Compound & Symmetry & Method & Remark & Result & measured \\
\hline
NiFe3Si2 & Amm2 & PET-OMat-S (machine-learned potential) & - & shear modulus (Hill average) 53.56 GPa; Young's modulus (Hill average) 145.4 GPa; highest zone-centre vibration of the computed cell 369.1 cm⁻¹ & - \\
BiY2Sb3O8Br2 & I4mm & MACE-MPA-0+D3(BJ) (machine-learned potential) & - & shear modulus (Hill average) 47.43 GPa; Young's modulus (Hill average) 121.1 GPa; highest zone-centre vibration of the computed cell 546.7 cm⁻¹; energy of mixing from YBi2O4Br and YSb2O4Br in the P4/mmm structure -9.447 meV/atom; Poisson's ratio (Hill average) 0.277; longitudinal speed of sound in a polycrystal 4.806 km/s & - \\
Zn2GeSiN4 & Pc & PET-MAD-S 1.6 (machine-learned potential) & - & shear modulus (Hill average) 112.0 GPa; Young's modulus (Hill average) 281.0 GPa & - \\
Au3Pd5 & I4/mmm & SevenNet-l3i5 (machine-learned potential) & - & shear modulus (Hill average) 43.43 GPa; Young's modulus (Hill average) 119.3 GPa; highest zone-centre vibration of the computed cell 172.7 cm⁻¹; energy of mixing from Au and Pd in the Fm-3m structure -74.23 meV/atom; Poisson's ratio (Hill average) 0.373; longitudinal speed of sound in a polycrystal 3.886 km/s & - \\
NiIrSi2 & Pmc2_1 & MACE-MPA-0 (machine-learned potential) & - & shear modulus (Hill average) 75.62 GPa; Young's modulus (Hill average) 198.7 GPa & - \\
PbZr3Ba4O12 & Im-3m & SevenNet-0 (machine-learned potential) & - & shear modulus (Hill average) 77.82 GPa; Young's modulus (Hill average) 196.2 GPa; highest zone-centre vibration of the computed cell 721.9 cm⁻¹; energy of mixing from BaZrO3 and BaPbO3 in the Pm-3m structure 2.381 meV/atom; Poisson's ratio (Hill average) 0.260; longitudinal speed of sound in a polycrystal 6.081 km/s & - \\
In4AsSbP2 & Amm2 & PET-OMat-S+D3(BJ) (machine-learned potential) & - & shear modulus (Hill average) 25.22 GPa; Young's modulus (Hill average) 65.36 GPa; highest zone-centre vibration of the computed cell 293.6 cm⁻¹; energy of mixing from In4AsSb3 and In4AsP3 in the Amm2 structure 26.76 meV/atom; Poisson's ratio (Hill average) 0.296; Vickers hardness (empirical estimate) 3.808 GPa & - \\
ZrC (zirconium carbide) & P6_3/mmc & PBEsol & - & shear modulus (Hill average) 142.4 GPa; Young's modulus (Hill average) 355.2 GPa; elastic constant C11 411.6 GPa; elastic constant C12 127.5 GPa; elastic constant C13 170.5 GPa; elastic constant C33 347.8 GPa & ZrC (Fm-3m): shear modulus = 162 GPa (298 K), Young's modulus = 395 GPa (298 K) \\
SnRu2SeS2 & Pc & PET-MAD-S 1.6 (machine-learned potential) & - & shear modulus (Hill average) 81.11 GPa; Young's modulus (Hill average) 198.5 GPa; Poisson's ratio (Hill average) 0.224; longitudinal speed of sound in a polycrystal 5.638 km/s; transverse speed of sound in a polycrystal 3.363 km/s; elastic Debye temperature 423.6 K & - \\
Ca2SbCl & P3m1 & PBEsol & - & shear modulus (Hill average) 9.38 GPa; Young's modulus (Hill average) 25.45 GPa; elastic constant C11 46.52 GPa; elastic constant C12 20.48 GPa; elastic constant C13 20.40 GPa & - \\
ZrTi2CN2 & I4/mmm & PET-OMAD-S (machine-learned potential) & - & shear modulus (Hill average) 158.4 GPa; Young's modulus (Hill average) 391.1 GPa; elastic constant C11 441.4 GPa; elastic constant C12 175.0 GPa; elastic constant C13 99.98 GPa; elastic constant C33 582.0 GPa & - \\
NbAg2LiS4 & P-42m & PBEsol & - & shear modulus (Hill average) 10.77 GPa; Young's modulus (Hill average) 27.63 GPa; highest zone-centre vibration of the computed cell 442.3 cm⁻¹; Poisson's ratio (Hill average) 0.282; longitudinal speed of sound in a polycrystal 3.179 km/s; transverse speed of sound in a polycrystal 1.751 km/s & - \\
Sn2CuAu & P3m1 & PET-OMat-S (machine-learned potential) & - & shear modulus (Hill average) 23.92 GPa; Young's modulus (Hill average) 64.55 GPa; elastic constant C11 93.56 GPa; elastic constant C12 60.10 GPa; elastic constant C13 52.72 GPa; elastic constant C33 128.0 GPa & - \\
FeTeS & Pmn21 & SevenNet-l3i5 (machine-learned potential) & - & shear modulus (Hill average) 50.06 GPa; Young's modulus (Hill average) 133.9 GPa; highest zone-centre vibration of the computed cell 352.6 cm⁻¹; energy of mixing from FeTe2 and FeS2 in the Pnnm structure 89.33 meV/atom; Poisson's ratio (Hill average) 0.337; longitudinal speed of sound in a polycrystal 5.385 km/s & - \\
In3Al3As2PBi3 & Cm & PBE & - & shear modulus (Hill average) 23.10 GPa; Young's modulus (Hill average) 58.96 GPa; highest zone-centre vibration of the computed cell 379.3 cm⁻¹; energy of mixing from InAlAsBi and InAlPBi in the R3m structure -0.267 meV/atom; Poisson's ratio (Hill average) 0.276; longitudinal speed of sound in a polycrystal 3.669 km/s & - \\
PdIrSi2 & Pmn2_1 & SevenNet-0 (machine-learned potential) & doubtful: it relaxed to a cell whose proportions differ from the given one's by over 8% & shear modulus (Hill average) 30.87 GPa; Young's modulus (Hill average) 86.38 GPa; Poisson's ratio (Hill average) 0.399; longitudinal speed of sound in a polycrystal 4.290 km/s; transverse speed of sound in a polycrystal 1.757 km/s; elastic Debye temperature 241.5 K & - \\
Ga3InAl2Sb6 & Cm & PET-MAD-S 1.6+D3(BJ) (machine-learned potential) & - & shear modulus (Hill average) 25.90 GPa; Young's modulus (Hill average) 66.19 GPa; Poisson's ratio (Hill average) 0.278; Vickers hardness (empirical estimate) 3.911 GPa; longitudinal speed of sound in a polycrystal 4.029 km/s; transverse speed of sound in a polycrystal 2.235 km/s & - \\
ZnMgNa4Si2O8 & P1 & MACE-MPA-0 (machine-learned potential) & - & shear modulus (Hill average) 35.30 GPa; Young's modulus (Hill average) 91.00 GPa; highest zone-centre vibration of the computed cell 894.2 cm⁻¹; energy of mixing from Na2MgSiO4 and Na2ZnSiO4 in the Pc structure 0.569 meV/atom; Poisson's ratio (Hill average) 0.289; longitudinal speed of sound in a polycrystal 6.421 km/s & - \\
PbSn3SeS3 & P4/mmm & LDA & doubtful & shear modulus (Hill average) 35.50 GPa; Young's modulus (Hill average) 90.11 GPa; Poisson's ratio (Hill average) 0.269; longitudinal speed of sound in a polycrystal 4.201 km/s; transverse speed of sound in a polycrystal 2.361 km/s; elastic Debye temperature 270.9 K & - \\
HfCoNiSi2 & I-4m2 & PET-OMat-S (machine-learned potential) & - & shear modulus (Hill average) 81.24 GPa; Young's modulus (Hill average) 211.6 GPa; elastic constant C11 252.2 GPa; elastic constant C12 124.2 GPa; elastic constant C13 146.1 GPa; elastic constant C33 275.7 GPa & - \\
zincblende gallium phosphide & - & PBE+D3 & - & shear modulus (Hill average) 50.29 GPa; Young's modulus (Hill average) 124.2 GPa; elastic constant C11 125.1 GPa; elastic constant C12 54.73 GPa; elastic constant C44 63.91 GPa; Poisson's ratio (Hill average) 0.235 & shear modulus = 55.3 GPa (isotropic average of measured elastic constants), Young's modulus = 142 GPa, C11 = 140.5 GPa (298 K), C12 = 62.5 GPa (cubic, single crystal), C44 = 70.47 GPa (zincblende, single crystal, 300 K, n-type, 1-8e16 cm-3), Poisson's ratio = 0.307 (zincblende) \\
In2AlScO6 & R3 & PBEsol & - & shear modulus (Hill average) 85.88 GPa; Young's modulus (Hill average) 222.5 GPa; elastic constant C11 330.7 GPa; elastic constant C12 153.2 GPa; elastic constant C13 111.0 GPa; elastic constant C33 247.7 GPa & - \\
SnSiGeO6 & P1 & MACE-MPA-0 (machine-learned potential) & - & shear modulus (Hill average) 21.50 GPa; Young's modulus (Hill average) 52.00 GPa; highest zone-centre vibration of the computed cell 939.2 cm⁻¹; energy of mixing from SnGe2O6 and SnSi2O6 in the C2 structure 3.150 meV/atom; Poisson's ratio (Hill average) 0.209; longitudinal speed of sound in a polycrystal 3.916 km/s & - \\
fcc platinum & - & PBE & - & shear modulus (Hill average) 54.24 GPa; Young's modulus (Hill average) 151.7 GPa; elastic constant C11 307.8 GPa; elastic constant C12 220.5 GPa; elastic constant C44 62.74 GPa; Poisson's ratio (Hill average) 0.399 & shear modulus = 64 GPa (approximate, sample dependent), Young's modulus = 168 GPa (fcc), C11 = 347 GPa (fcc), C12 = 251 GPa (fcc), C44 = 76.5 GPa (fcc), Poisson's ratio = 0.397 \\
zincblende gallium antimonide & F-43m & PBEsol & - & shear modulus (Hill average) 26.79 GPa; Young's modulus (Hill average) 67.93 GPa; elastic constant C11 76.17 GPa; elastic constant C12 34.98 GPa; elastic constant C44 31.95 GPa; Poisson's ratio (Hill average) 0.268 & shear modulus = 35.4 GPa (zincblende, isotropic polycrystal average), Young's modulus = 85 GPa (polycrystal, 298 K), C11 = 88.49 GPa, C12 = 40.3 GPa (cubic), C44 = 44.8 GPa (302 K, ultrasonic pulse-echo), Poisson's ratio = 0.3 (sphalerite) \\
Pd2PtIrSi4 & Pm & PET-MAD-S 1.6 (machine-learned potential) & - & shear modulus (Hill average) 82.67 GPa; Young's modulus (Hill average) 212.2 GPa; Poisson's ratio (Hill average) 0.283 & - \\
MgGeO3 & C2/m & PBEsol & - & shear modulus (Hill average) 39.79 GPa; Young's modulus (Hill average) 109.4 GPa & - \\
Cu3Pt2Co3 & P-4m2 & EAM (force field) & - & shear modulus (Hill average) 52.65 GPa; Young's modulus (Hill average) 143.7 GPa; elastic constant C11 211.7 GPa; elastic constant C12 159.7 GPa; elastic constant C13 160.7 GPa; elastic constant C33 210.2 GPa & - \\
CuAu-ordered InGaSb2 & P-4m2 & PET-OMAD-S (machine-learned potential) & - & shear modulus (Hill average) 22.84 GPa; Young's modulus (Hill average) 58.12 GPa; energy of mixing from InSb and GaSb in the F-43m structure 14.22 meV/atom; Poisson's ratio (Hill average) 0.272; longitudinal speed of sound in a polycrystal 3.597 km/s; transverse speed of sound in a polycrystal 2.013 km/s & - \\
3C-silicon carbide & F-43m & PBEsol & - & shear modulus (Hill average) 185.5 GPa; Young's modulus (Hill average) 435.5 GPa; elastic constant C11 389.6 GPa; elastic constant C12 139.3 GPa; elastic constant C44 241.5 GPa; Poisson's ratio (Hill average) 0.174 & shear modulus = 186 GPa (β), Young's modulus = 420 GPa (β), C11 = 390 GPa (cubic), C12 = 142 GPa (zinc blende (3C, beta), quoted earlier experiment), C44 = 236 GPa, Poisson's ratio = 0.16 (β, cubic, polycrystal, CVD material) \\
Ag6Au & R-3 & EAM (force field) & - & shear modulus (Hill average) 32.08 GPa; Young's modulus (Hill average) 87.31 GPa; elastic constant C11 160.1 GPa; elastic constant C12 82.77 GPa; elastic constant C13 71.49 GPa; elastic constant C33 169.4 GPa & - \\
ZrHfI8 & P2 & PET-MAD-S 1.6+D3(BJ) (machine-learned potential) & - & shear modulus (Hill average) 8.07 GPa; Young's modulus (Hill average) 19.74 GPa; highest zone-centre vibration of the computed cell 222.0 cm⁻¹; energy of mixing from HfI4 and ZrI4 in the P2/c structure -1.136 meV/atom & - \\